Calculated properties

| Crystal | Space group | Case | Functional | Theoretical bandgap [eV] | experimental value |
|---|---|---|---|---|---|
| CuAu-ordered GaInP₂ | P4̄m2, No. 115 | - | r2SCAN+rVV10 | 1.4 | GaInP2 (phase not stated): band gap = 1.8 eV |
| Rb2LiTlF6 | Fm-3m | - | hybrid DFT (HSE06) | 5.5 | - |
| Na₂S (sodium sulfide) | P6̄2m, No. 189 | - | hybrid DFT (HSE06) | 3.0 | - |
| xenotime YPO₄ | - | - | DFT (r2SCAN) | 6.6 | optical gap = 8.55 eV (powder, 7 K, exciton peak in VUV luminescence excitation spectrum) |
| InSbCl6 | R3 | - | hybrid DFT (HSE06) | 4.1 | - |
| Cr₄Se₃S₃ | R3, No. 146 | - | hybrid DFT (HSE06) | 1.1 | - |
| CaTiN₂ (calcium titanium nitride) | Pmmn, No. 59 | start: r²SCAN | GW (G0W0 from r2SCAN) | 2.0 | - |
| CsAgZnTe₂ (cesium silver zinc telluride) | P2₁/c, No. 14 | - | r2SCAN+rVV10 | 1.3 | - |
| NaLi₂GaF₆ (sodium lithium gallium fluoride) | R3, No. 146 | - | hybrid DFT (HSE06) | 9.0 | - |
| demicheleite-(Cl) (BiSCl) | - | - | HSE06+D3 | 2.5 | band gap = 1.89 eV (SbSI type) |
| In₂S₃ (indium sulfide) | P3̄m1, No. 164 | - | hybrid DFT (HSE06) | 1.5 | In2S3 (β, I41/amd): band gap = 2.0 eV |
| Ti₂PdN (titanium palladium nitride) | P6₃/mmc, No. 194 | - | DFT (r2SCAN) | 0.0 | - |
| Li₂CoCrO₄ (lithium cobalt chromium oxide) | P2/m, No. 10 | - | r2SCAN+U | 2.2 | - |
| ZrTe₂O₆ | P2₁, No. 4 | - | DFT (r2SCAN) | 4.4 | - |
| LiCa₂Ta₃O₁₀ (lithium calcium tantalum oxide) | I4̄m2, No. 119 | - | hybrid DFT (HSE06) | 3.7 | - |
| MnRhAs | P4/nmm | - | DFT (r2SCAN) | 0.0 | - |
| Cs₂GeBrCl₃ | Aem2, No. 39 | - | hybrid DFT (HSE06) | 2.3 | - |
| Rb₂P₃ (rubidium phosphide) | Fmmm, No. 69 | - | hybrid DFT (HSE06) | 1.4 | - |
| BeSnF4 | C2 | - | hybrid DFT (HSE06) | 5.6 | - |
| LaRa₂I₂Br₅ | P2₁/m, No. 11 | - | hybrid DFT (HSE06) | 4.3 | - |
| KHgC₂N₂I | Cmcm, No. 63 | - | r2SCAN+rVV10 | 2.9 | - |
| AlPS₄ | P4̄2c, No. 112 | - | GW (G0W0 from r2SCAN) | 5.0 | - |
| K₄H₄O | Cm, No. 8 | - | hybrid DFT (HSE06) | 4.8 | - |
| In2AsSeBr | Pmn21 | - | DD-r2SCANH with spin-orbit coupling | 1.9 | - |